Simulation summary

Compound & Space group & System & Method & Remark & Result & measured \\
\hline
1T''-VTe$_{2}$ & - & -1% biaxial strain in the (010) plane & BEEF-vdW & - & density of states within about 0.2 eV of the Fermi energy 0.597 states/eV per atom; strain-induced change in total energy 1.227 meV per atom; average in-plane normal stress (+ tensile, − compressive) -0.740 GPa & - \\
ZrP$_{2}$O$_{6}$H$_{2}$ & P-3m1 & - & r²SCAN+D3(BJ) & - & mass density 3.076 g/cm³; mean nearest-neighbor separation 1.521 Å; cell parameter a 5.459 Å; cell length c 5.254 Å; first-shell ⟨d⟩ at the H site 1.389 Å & a = 5.418, c = 5.579 Å (diffraction) \\
SnCu$_{2}$Te$_{3}$ & Cmc2$_{1}$ & +1% biaxial strain in the (001) plane & DFT-r2SCAN & - & cell parameter a 13.07 Å; b 7.530 Å; cell length c 7.107 Å; mass density 5.967 g/cm³; mean nearest-neighbor separation 2.622 Å; minimum first-shell distance around Te 2.587 Å & unstrained SnCu2Te3 (cubic, F-43m): density = 6.29 g/cm³ (calculated from X-ray cell) \\
Al$_{6}$Mn & Cmcm & - & TM & - & density of states within about 0.4 eV of the Fermi energy 0.346 states/eV per atom & - \\
Ca$_{4}$AsS$_{2}$Cl & I4/mmm & - & DFT-PBEsol & - & atomic volume 23.6 Å³/atom & - \\
AuAgCs$_{2}$S$_{2}$ & P-6m2 & P-6m2 order with 50% unlike pairs & DFT-PBEsol & - & formation energy -0.65 eV per atom & - \\
Ti$_{6}$TaZr & Amm2 & - & DFT-PBEsol & without LO-TO splitting & maximum zone-center phonon frequency (no LO-TO splitting) 253 cm⁻¹ & - \\
IrErSi$_{3}$ & I4mm & +0.8% uniaxial strain along [001] & DFT-r2SCAN & - & net spin moment 0.52 Bohr magnetons per atom & - \\
BiF$_{3}$ & P6$_{3}$/mmc & - & BEEF-vdW & - & absorption edge at α = 10 μm⁻¹ 5.454 eV; reflectivity at 589 nm 11.19 %; refractive index n (λ = 589 nm) 2.005; absorption index k at 589 nm 0.000; refractive index n (λ = 193 nm) 2.661; absorption index k at 193 nm 1.450 & BiF3 (cubic, Fm-3m): refractive index = 1.74 (at 589 nm) \\
SnZnCdO$_{4}$ & Pmma & -1% uniaxial strain along [001] & DFT-r2SCAN & - & largest Sn–ligand distance in the first coordination shell 2.145 Å; average transverse strain 0.352 % & - \\
AuZrSc$_{4}$ & P4/mmm & - & PET-OMat-S (machine-learned potential) & - & atomic volume 22.9 Å³/atom & - \\
HgBe$_{3}$S$_{4}$ & P-43m & - & DFT-r2SCAN & - & m$_{h}$* (harmonic average over directions) 0.534 m₀; Hill-averaged shear modulus G$_{H}$ 40.96 GPa; isotropic Young's modulus in the Voigt–Reuss–Hill (VRH) scheme 106.1 GPa; elastic modulus C$_{11}$ 128.4 GPa; elastic modulus C$_{12}$ 65.15 GPa & - \\